Calculated properties

The (221) surface of Nb3Ga [P4/mmm, #123] was studied in r2SCAN, where its work function equals 4.48 eV. Na3BaMo4O12 [Im-3, #204] was studied in r2SCAN, where its volume equals 11.9 Å³ per atom. Zr2N2Te [I4/mmm, #139] was studied in r2SCAN+rVV10, where its volume equals 17.3 Å³ per atom. Within r2SCAN+rVV10, Lu3Pd4 [R-3, #148] is found to have a volume of 19.0 Å³ per atom. The (211) surface of Sc8Ag4Ga3Sn [Pm-3m] was studied in PBEsol, where its surface energy equals 1.44 J/m². NiCo3O4 [Pm-3m, #221] was studied in r2SCAN+U, where its formation energy equals -1.23 eV per atom. The (061) surface of Fe2GeB2 [Cmmm, #65] was studied in r2SCAN, where its work function equals 4.67 eV. Within PBEsol, Ti5SiSb3 [P6_3/mcm, #193] is found to have a volume of 17.2 Å³ per atom. Within r2SCAN, Ni4Zn3Pb [P4/nmm, #129] is found to have a density of 9.39 g/cm³, an energy above competing phases of 75 meV/atom, a cohesive energy of 3.35 eV/atom and a states at Fermi level of 0.43 per eV per atom. Within r2SCAN, the (10-2) surface of Ca2AgReO6 [P2_1/c, #14] is found to have a surface energy of 0.83 J/m². The (111) surface of Co2HfAl [Fm-3m, #225] was studied in r2SCAN, where its surface energy equals 2.71 J/m². Within r2SCAN, MnFe6Ga6 [Immm, #71] is found to have a magnetic moment of 1.31 μB per atom. Li2NiZnSb2 [F-43m, #216] was studied in RPBE (remark: −0.58 eV and −0.17 eV on other faces), where its adsorption energy of H by RPBE equals -0.44 eV. Zr4Fe7Si [R-3m] was studied in r2SCAN, where its shear modulus equals 84 GPa and its Young's modulus equals 208 GPa. Within HSE06, K3Mo4Tc2Sb3Se3 [Amm2] is found to have a computed band gap of 0.62 eV. ordered LiTe0.5S1.5 [P2_1/c, #14] was studied in HSE06, where its computed least direct gap equals 1.84 eV and its computed band gap with spin-orbit coupling equals 1.78 eV. When LiTe0.5S1.5 (P21/c) is measured, the band gap is 1.95 eV (powder, diffuse reflectance) and the optical gap is 1.95 eV (at an unstated temperature, from the optical absorption spectrum).